DFT results

1. PtLaSi₃ (I4mm), at the lattice parameters of LaPtGe₃: hybrid DFT (HSE06) calculated electronic band gap 0.00 eV
2. Sn₄Se₅ (I4/m): DFT (PBEsol) ΔHf -0.39 eV per atom
3. MnB₂ (P6₃/mmc), at the lattice parameters of WB₂: r2SCAN+rVV10 net magnetic moment μ 0.93 Bohr magnetons per atom [measured: unstrained MnB2 (AlB2 type, P6/mmm): saturation moment per atom 0.0633 μB]
4. TiHfP (P-62m): DFT (PBEsol) mean atomic volume 15.6 A^3/atom
5. ordered Zn₀.₂₅Mg₀.₇₅S₀.₇₅Se₀.₂₅ (R3m): DFT (PBEsol) (remark: without LO-TO splitting) highest Γ-point phonon frequency 389 cm-1
6. AuHf₄SiC₂ (P-6m2): DFT (PBEsol) lowest zone-center optical phonon frequency (negative if imaginary) 49.30 cm-1, phonon contribution to the basal-plane electrical resistivity at 300 K 26.08 μΩ·cm, phonon-limited electrical resistivity ρc at 300 K 91.16 μΩ·cm, electron-phonon coupling parameter 0.402, electron mean free path at 300 K 5.698 nm
7. AuCaSb (P6₃mc): PET-OMat-S (machine-learned potential) Hill-averaged shear modulus GH 23.75 GPa, polycrystalline Young's modulus (Hill) 60.59 GPa, elastic tensor component C11 115.2 GPa, elastic tensor component C12 64.39 GPa, elastic tensor component C13 26.48 GPa, elastic tensor component C33 35.55 GPa
8. AgNaSn2Br6 (R3): DFT (PBEsol) (remark: without LO-TO splitting) highest Γ-point phonon frequency 159 cm-1
9. NaClF2 (C2/m): HSE06+BSE binding energy Eb of the lowest-energy direct exciton 3.925 eV
10. TaHf₃C₄ (Cmmm): DFT (LDA) density of electronic states g(E) within roughly 0.2 eV on either side of the Fermi level 0.195 states/eV per atom
11. InYO₃ (R3c): hybrid DFT (HSE06) calculated electronic band gap 4.26 eV [measured: InYO3 (P63cm): band gap 3.8 eV (powder, diffuse reflectance edge)]
12. TiHf₃CN₃ (P3m1): PBEsol+DMFT max. long-lived d moment (PM state) 0.069 Bohr magnetons, largest instantaneous d-shell magnetic moment 1.390 Bohr magnetons, quasiparticle mass enhancement 1.050